According to HSE06 hybrid DFT, sodium tantalum vanadium sulfide (Na2TaVS4) in P-6m2 has a mean atomic volume of 16.8 Å³ per atom.
According to PET-OMat-S (machine-learned potential), Si2GeSn in P2/m (+1.5% biaxial strain in the (010) plane) has a mean atomic volume of 25.3 Å³ per atom.
According to LAK, NaHSe in P2_1/m has a mean atomic volume of 19.5 Å³ per atom.
According to CHGNet 0.3.0+D3(BJ) (machine-learned potential), GeSe2 in C2/c has a mean atomic volume of 25.8 Å³ per atom.
According to r²SCAN+D3(BJ), S in C2/m (at a pressure of 4 GPa) has a mean atomic volume of 20.1 Å³ per atom. Experimentally, S (Fddd) at ambient pressure has a volume of 25.78 Å³/atom (diffraction).
According to SevenNet-l3i5 (machine-learned potential), LuGaH4F2 in I4/mmm has a mean atomic volume of 14.5 Å³ per atom.
According to r2SCAN meta-GGA, L12 TiCo3 in Pm-3m (uniaxial strain ε = -1.5% along [111]) (remark: doubtful) has a mean atomic volume of 11.4 Å³ per atom. Experimentally, unstrained TiCo3 (Pm-3m) has a volume of 11.38 Å³/atom (diffraction).
At the rev-vdW-DF2 level, SrAt2 in P-3m1 shows a mean atomic volume of 48.2 Å³ per atom.
According to DFT (PBEsol), CuAgAl2S2Te2 in C2 (50% unlike-species pairs, P1 ordering) has a mean atomic volume of 23.4 Å³ per atom.
According to SevenNet-l3i5 (machine-learned potential), X2-Y2SiO5 in C2/c (-1% biaxial strain parallel to (001)) has a mean atomic volume of 13.7 Å³ per atom. Measurements on unstrained Y2SiO5 (C2/c) find a volume of 13.83 Å³/atom (diffraction).
According to LAK, TiW2Mn intermetallic in P4/nmm has a mean atomic volume of 15.0 Å³ per atom.
According to HSE06+D3, Rn in Fm-3m has a mean atomic volume of 77.1 Å³ per atom.
At the r2SCAN meta-GGA level, lanthanum zinc cadmium silicide (La6Zn4CdSi) in Cmmm shows a mean atomic volume of 27.0 Å³ per atom.
At the r2SCAN meta-GGA level, PdAgSn6 intermetallic in R-3 shows a mean atomic volume of 25.0 Å³ per atom.
At the PET-MAD-S 1.6+D3(BJ) (machine-learned potential) level, indium tantalum oxide (InTaO4) in P1 shows a mean atomic volume of 12.0 Å³ per atom. Experimentally, InTaO4 (P2/c) has a volume of 11.98 Å³/atom (diffraction).
According to DFT (PBEsol), Ti2Mo2Ru intermetallic in I4/mmm (uniaxial strain ε = -2.4% along [100]) has a mean atomic volume of 14.6 Å³ per atom.
At the HSE06 hybrid DFT level, magnesium copper titanium oxide (MgCu2TiO4) in I-4 shows a mean atomic volume of 12.1 Å³ per atom.
At the BEEF-vdW level, N in C2/c (at a pressure of 2 GPa) shows a mean atomic volume of 17.8 Å³ per atom.
At the r2SCAN meta-GGA level, FeCoMn4 intermetallic in P2_1/m (remark: doubtful) shows a mean atomic volume of 13.2 Å³ per atom.
At the HSE06 hybrid DFT level, indium gallium nitride (InGa4N5) in Cm shows a mean atomic volume of 12.1 Å³ per atom.
According to DFT (PBEsol), WMoIr2Co4 intermetallic in Amm2 has a mean atomic volume of 12.3 Å³ per atom.
At the DFT (PBEsol) level, SiSb3 in R-3m shows a mean atomic volume of 26.7 Å³ per atom.
According to DFT (PBEsol), Co2Ag2Ni intermetallic in I4mm has a mean atomic volume of 12.9 Å³ per atom.
According to PET-OMat-S+D3(BJ) (machine-learned potential), Ga5N2P2As in C2 (C2 site ordering) has a mean atomic volume of 16.7 Å³ per atom.